DFT results

Task: estimate the GW (G0W0 from LDA) result for MgNaSb in P4/nmm, tetragonal.
Answer: theoretical E<sub>g</sub>^dir 1.767 eV

Task: estimate the r2SCANh result for ordered In<sub>0.2</sub>Al<sub>0.8</sub>P<sub>0.2</sub>As<sub>0.8</sub> in Imm2, orthorhombic.
Answer: theoretical E<sub>g</sub>^dir 2.148 eV

Q: What does HSE06 give for BeHgSe<sub>4</sub>Zn<sub>2</sub> in R3m, rhombohedral (on the lattice of BeHgZn2S4)?
A: The theoretical E<sub>g</sub>^dir is 1.858 eV.

Q: What does HSE06+D3 give for C38H52N2Te2 in P-1?
A: The theoretical E<sub>g</sub>^dir is 2.234 eV.

Q: What does PBEsol give for ordered Ga<sub>0.2</sub>Al<sub>0.8</sub>P<sub>0.2</sub>Sb<sub>0.8</sub> in R3m, rhombohedral (remark: doubtful: the gap is so narrow that the bands may be crossed or inverted)?
A: The theoretical E<sub>g</sub>^dir is 0.112 eV.

Task: estimate the MS0 result for ordered In<sub>0.8</sub>Ga<sub>0.2</sub>P<sub>0.6</sub>As<sub>0.4</sub> in Imm2, orthorhombic (+2% biaxial strain in the (001) plane).
Answer: theoretical E<sub>g</sub>^dir 0.534 eV

Task: estimate the HSE06 result for ordered Ag<sub>2</sub>CdSi<sub>0.5</sub>Ge<sub>0.5</sub>S<sub>4</sub> in Pm, monoclinic (+2% biaxial strain in the (001) plane, other dimensions held).
Answer: theoretical E<sub>g</sub>^dir 1.953 eV, strain energy per atom 6.840 meV/atom and half-trace of the in-plane stress tensor (compression negative) 2.372 GPa

Q: What does HSE03 give for Ba2ScTaO6 in P4/mmm?
A: The theoretical E<sub>g</sub>^dir is 2.307 eV.
Experimentally, Ba2ScTaO6 (Fm-3m) has a band gap of 4.66 eV (powder, diffuse reflectance).